Simulation summary

Formula  Space group  System  experiment  Theory  Remark  Theoretical electronic band gap [eV]
SrCO3  P21/m  (010) surface, 7.6 Å film  -  HSE  -  5.4
ZrSe₂I₂  #12  2D sheet, 3 monolayers  -  HSE06+D3  -  2.1
La₃Ir₇Rh₂  #166  -  -  HSE12  -  0.0
PdNi₅Te₈  #216  -  -  HSE  -  0.0
Sr₂N₂Cl (010)  #15  4.1 Å thick  -  r²SCAN  -  0.0
Sr₂Ca₃Bi₂O₂  #115  -  -  HSE  -  1.3
K2CuCoH6  P-3m1  (11-20) surface, 11.1 Å film  -  HSE  -  2.4
LaPb (001)  #141  16.6 Å thick  -  HSE12  -  0.0
MnFeS2  P-4m2  sheet, 4 layers  -  HSE06+D3(BJ)  -  0.0
Hf₂RhAu₃ (110)  #99  4.9 Å thick  -  TM  -  0.0
Sc₃Pt₂Sn₃ (101̄0)  #189  19.3 Å thick  -  r2SCAN+SOC  -  0.0
MoNi4  I4/m  -  band gap = 0 eV (metallic, no gap)  GGA-PBEsol  -  0.0
InSn₃  -  (0001)-oriented film, around 11 angstroms thick, outermost indium swapped out for aluminum  -  HSE  -  0.0
ZnGeO₃  #62  -  -  HSE  -  4.0
Pd₃NiSb₈ (0001)  #148  7.4 Å thick  -  r²SCAN  -  0.0
Y₃PdAl₃Si₂ (101̄0)  #189  11.8 Å thick  -  GGA-PBEsol  -  0.0
Au₄Cu₂Zn₃  -  (001)-oriented film, slab thickness of about 12 Å, surface indexed in the ordered cell  -  HSE  -  0.0
Ru₄Pd₂Ni₂Si₅Ge₃  #8  -  -  HSE12  -  0.0
BaSnNb₂O₈ (100)  #12  4.5 Å thick  -  HSE  -  3.2
TiMoGe₄ (110)  #22  6.4 Å thick  -  HSEsol  -  0.0
VMo₂ (001)  #139  13.8 Å thick  -  HSE  -  0.0
Au₃O₄ (010)  #14  13.6 Å thick  -  HSE  -  0.0
Ca₂AlF₈  -  (100)-oriented film, thickness ≈ 13 Å, indices referred to the ordered cell, Mg substituted for the outermost Ca  -  HISS  -  0.0
Ga₂BiSbS₄  #10  -  -  HSE  -  0.0
Ti2Pt6CuAg3  Cm  -  -  GGA-PBEsol  -  0.0
Mg₈AuAl₂ (001)  #71  21.4 Å thick  -  r²SCAN  -  0.0
Au5Sn4  I4/m  (001) surface, 8.1 Å film  -  HSE  -  0.0
Sr₂ScO₃F (100)  #129  8.0 Å thick  bulk Sr2ScO3F (K2MgF4-type layered perovskite, I4/mmm): band gap = 5.38 eV (powder, diffuse reflectance spectroscopy)  r2SCAN+D3(BJ)-ATM  -  3.8
Hf₅C₄N (001)  #87  6.9 Å thick  -  optPBE-vdW  -  0.0
CuO2Br  -  (11-20) film, about 9 Å thick (on the ordered crystal's own axes), with Co for the outermost Cu  -  HSE  -  0.0
CuPbF₆ (112̄0)  #148  10.8 Å thick  -  GGA-PBEsol  doubtful: the gap is so narrow that the bands may be crossed or inverted  0.1
SrAu2AgZn2  P-3m1  (11-20) surface, 6.7 Å film  -  optPBE-vdW  -  0.0